Calculated properties

Formula  Space group  System  experiment  Theory  V/N [A^3/atom]
In4PAsSb2  Pmm2  +1% isotropic strain within the (001) plane  -  PBEsol  31
TeO2  Fdd2  external pressure of 5 GPa  TeO2 (P41212) at ambient pressure: volume = 14.66 Å³/atom (diffraction)  rMS-RPBEl  15
Mo4Re2TaTi  R-3m  -  -  PET-MAD-S 1.6 (machine-learned potential)  16
NiCu2In  P4/mmm  -  -  r²SCAN  13
HfTaAl4  F-43m  -  -  LDA  16
PtSi  P4/nmm  -  PtSi (Pnma): volume = 14.95 Å³/atom (diffraction)  PBEsol  14
CoRh5  P4/mmm  -  -  PBEsol  13
NbTa2Sb  P42/mmc  -  -  PBEsol  18
PbMgCs2Se4  I-42m  -  -  PBEsol+D3  31
MgZn2O3  P-3m1  -  -  PBEsol  10
NiPt5Fe2  I4/mmm  -  -  r²SCAN  14
Heusler InNi2Mg  Fm-3m  -  -  TM  14
CN  Pnnm  -1.5% isotropic strain within the (010) plane  -  HSE06  6
ordered Mg0.5Hg0.5O  C2/c  -  -  r²SCAN  13
AgPdO2  Pmmm  -2% isotropic strain within the (001) plane  -  PBEsol  13
RuZr2N3  P-3m1  -  -  LDA  11